Simulation summary

crystal & space group & case & theory & remark & result & lab value \\
\hline
Y$_2$SbTe & P4/mmm & point defect Ge$_{Sb}$, 1 of 8 replaced & BEEF-vdW & - & N(E) within ~0.4 eV of E$_F$ 0.368 states/eV per atom & - \\
ordered TiTa$_{0.5}$Nb$_{0.5}$Al$_5$Hg & P4mm & middle impurity pair & HISS+SOC & - & N(E) within ~0.4 eV of E$_F$ 0.376 states/eV per atom & - \\
TaRuCoGa & F$\bar{4}$3m & neutral point defect Co$_{Ga}$, pure-element reservoirs, 32-atom supercell & MS-PBEl & doubtful: it includes the strain energy of another functional's geometry & defect formation enthalpy ΔH$_f$ 1.39 eV & - \\
ScBiGa$_4$Al$_2$N$_8$ & Pm & - & MACE-MPA-0 (machine-learned potential) & - & Hill-averaged shear modulus G$_H$ 60.97 GPa; E$_{VRH}$ 159.3 GPa; highest Γ-point phonon frequency of the simulation cell 623.9 1/cm; excess enthalpy over a mechanical mixture of Ama2 BiGa$_2$AlN$_4$ and Ama2 ScGa$_2$AlN$_4$ -0.975 meV/atom; isotropic Poisson ratio (VRH) 0.307; polycrystalline longitudinal elastic wave velocity v$_l$ 6.171 km s⁻¹ & - \\
rocksalt ZrN & Fm$\bar{3}$m & - & SevenNet-l3i5 (machine-learned potential) & - & V/N 12.3 Å3/atom & volume 11.99 Å³/atom (diffraction) \\
Ti5RuFe4 & P4/mmm & Hf substituting for Ti (site 1 of 3), 1 in 20 & r²SCAN & - & substitution energy 0.44 eV & - \\
Al1 Bi1 La6 & P4/mmm, no. 123 & gallium replacing aluminum (GaAl), 1 of 4 replaced & HSE06 & - & N(E) within ~0.4 eV of E$_F$ 1.008 states/eV per atom & - \\
RhPt$_2$CuNi$_4$ & I4/mmm & - & PBEsol & - & formation enthalpy -0.04 eV/atom & - \\
(100)-oriented W$_2$Mo surface & I4/mmm & 11.0 Å thin film & LDA & - & N(E) within ~0.2 eV of E$_F$ 0.950 states/eV per atom & - \\
CdAg$_5$Al$_{10}$ & Imm2 & middle impurity pair & r²SCAN & - & minimum distance between the two cadmium atoms 4.064 angstrom & - \\
Sc$_5$Pt$_4$Zn & P4/mmm & point defect Pd$_{Pt}$ (next to 5 Pt, 8 Sc and 1 Zn), 1 of 16 replaced & PBEsol & - & N(E) within ~0.4 eV of E$_F$ 0.641 states/eV per atom & - \\
ordered Si$_{0.5}$Ge$_{0.5}$ & P$\bar{1}$ & neutral point defect V$_{Si}$ (next to 3 Ge and 1 Si), silicon-rich, 32 atoms/cell & PBEsol & - & defect formation enthalpy ΔH$_f$ 2.78 eV & - \\
HfTaNb$_4$N$_6$ & P$\bar{6}$m2 & - & PBEsol & - & incompressibility 333 GPa & - \\
Sc$_4$CoPd$_2$Zn & R$\bar{3}$m & neutral point defect V$_{Co}$, 32-atom supercell & LDA & - & N(E) within ~0.4 eV of E$_F$ 0.766 states/eV per atom & - \\
(110)-oriented Zr$_3$GaN surface & Cmcm & 12.9 Å thin film & vdW-DF3-opt2 & - & N(E) within ~0.2 eV of E$_F$ 0.794 states/eV per atom & - \\
(100)-oriented Mg$_4$NiO$_5$ surface & C2/m & 17.1 Å thin film & r2SCAN+rVV10 & - & maximum atom-resolved spin moment 1.664 μB & - \\
Ga$_6$NP$_5$ & C222 & neutral point defect P$_{i}$, 24-atom supercell & PBEsol & - & computed energy gap between occupied and unoccupied states 0.169 eV & - \\
CaLa$_3$Fe$_4$O$_{12}$ & Pm & - & r²SCAN & - & lattice parameter a 5.501 angstrom; unit-cell edge length b 7.783 angstrom; c lattice constant 5.520 angstrom & - \\
ZrNbNi2Ge4 & P4mm & - & r²SCAN & - & lattice parameter a 3.709 angstrom; c lattice constant 9.005 angstrom & - \\
SnPtSe$_4$ & P$\bar{3}$m1 & - & optB88-vdW & - & N(E) within ~0.4 eV of E$_F$ 0.199 states/eV per atom & - \\
Sn3Ge2 & Imma & - & r²SCAN & - & calculated density 5.522 g/cm3; average nearest-neighbour interatomic distance 2.652 angstrom; lattice parameter a 4.389 angstrom; unit-cell edge length b 4.400 angstrom; c lattice constant 31.23 angstrom; mean Ge–neighbor distance (4 nearest neighbors) 2.617 angstrom & - \\
4H-ZnS & - & point defect Ge$_{S}$ (site 1 of 2), 1 of 16 replaced & LDA & doubtful: it includes the strain energy of another functional's geometry & substitution energy 4.42 eV & - \\
Mg6MnGa2 & P-62m & - & PBEsol & not the ground state & incompressibility 46 GPa & - \\
(100)-oriented YSc$_2$N$_3$ surface & Pmmn & 4.9 Å thin film & BEEF-vdW & doubtful: it includes the strain energy of another functional's geometry & γ$_{surf}$ 2.79 J/m2 & - \\